Computed values

compound	space group	case	method	remark	result	experiment
Al2PtSr	R-3m, rhombohedral	-	DFT-HSE06	-	density of states within about 0.2 eV of the Fermi level 0.605 states/eV per atom; mean Fermi velocity 4.564 10⁵ m/s	-
RhMn2Se4	P1, triclinic	point defect H_i⁰, simulation box of 35 atoms	DFT-r2SCAN	-	density of states within about 0.4 eV of the Fermi level 0.345 states/eV per atom; spin polarisation near the Fermi level -33.98 %; net spin moment of the cell 3.619 μB; largest spin moment on one atom 4.295 μB	-
aluminum diboride	-	thin film exposing the (11-20) face, thickness ~8 Å, Cd replacing the outermost Al atoms	WC	-	density of states within about 0.2 eV of the Fermi level 0.230 states/eV per atom	-
Sr2PdAg	Fm-3m	(110) surface, 10.6 Å film	DFT-HSE06	doubtful: it includes the strain energy of another functional's geometry	surface energy 0.48 J/m2	-
(010)-oriented MoTa3 surface	P2_1/m, monoclinic	9.2 Å thick layer	r²SCAN+SOC	doubtful: it includes the strain energy of another functional's geometry	surface energy 2.70 J/m2	-
GaMnGe	P4/nmm, tetragonal	point defect Zr_Mn, substitution level 1/8	PBEsol+DMFT	-	largest lasting moment of a d shell in the paramagnet 2.673 μB; largest instantaneous moment of a d shell 3.069 μB	-
(110)-oriented Cu2Au3 surface	I4/mmm, tetragonal	4.0 Å thick layer	WC	doubtful: it includes the strain energy of another functional's geometry	surface energy 1.67 J/m2	Cu0.4Au0.6 (alloy): mean surface energy = 0.91 J/m² (1123 K)
RhIrY2	P4/mmm, tetragonal	point defect Ir_Rh⁰, simulation box of 32 atoms	DFT-PBEsol	-	density of states within about 0.4 eV of the Fermi level 0.422 states/eV per atom	-
Bi2Ca2RbCs	P4mm, tetragonal	point defect V_Ca⁰, 24-atom simulation cell, with respect to the elemental phases	DFT (LDA)	doubtful: it includes the strain energy of another functional's geometry	defect formation energy 3.68 eV	-
Bi2SrO4	C2/m, monoclinic	-	r²SCAN+D3(BJ)	-	lattice constant a 19.25 Å; lattice constant b 4.337 Å; lattice constant c 6.006 Å; density 7.561 g/cm³; mean distance to the nearest neighbour 2.132 Å; β of the conventional cell 93.56 °	a = 19.301, b = 4.356, c = 6.105 Å (X-ray powder diffraction, on the paper's own axes), density = 7.392 g/cm³ (from XRD lattice parameters)
AgPd3Ba2Sb4	P-4m2, tetragonal	point defect Ag_i⁰, simulation box of 30 atoms	optB88-vdW	-	density of states within about 0.4 eV of the Fermi level 0.418 states/eV per atom	-
Cu5Ag	Amm2, orthorhombic	-	AM05	doubtful: it includes the strain energy of another functional's geometry	energy of formation 0.09 eV/atom	-
(010)-oriented Ti3Zr2Si4 surface	P2_1/c, monoclinic	10.2 Å thick layer	r²SCAN+SOC	-	work function 3.21 eV	-
PdBi2	Pa-3, cubic	point defect V_Bi⁰, simulation box of 24 atoms	DFT-r2SCAN	-	mean outward shift of the defect site's first shell of neighbours -0.081 Å; largest shift of a host atom 0.477 Å	-
demicheleite-(Cl) (bismuth sulfochloride)	-	point defect Ge_Bi, substitution level 1/8	GW (G0W0@r²SCAN)	doubtful	calculated widest gap near the Fermi level 1.595 eV	undoped BiSCl (Pnma): band gap = 1.89 eV (experimental value quoted from Springer Materials)
Cr2CaBa2O6	I4/mmm, tetragonal	point defect V_Cr⁰, simulation box of 44 atoms	DFT-r2SCAN	-	mean outward shift of the defect site's first shell of neighbours 0.336 Å; largest shift of a host atom 0.403 Å	-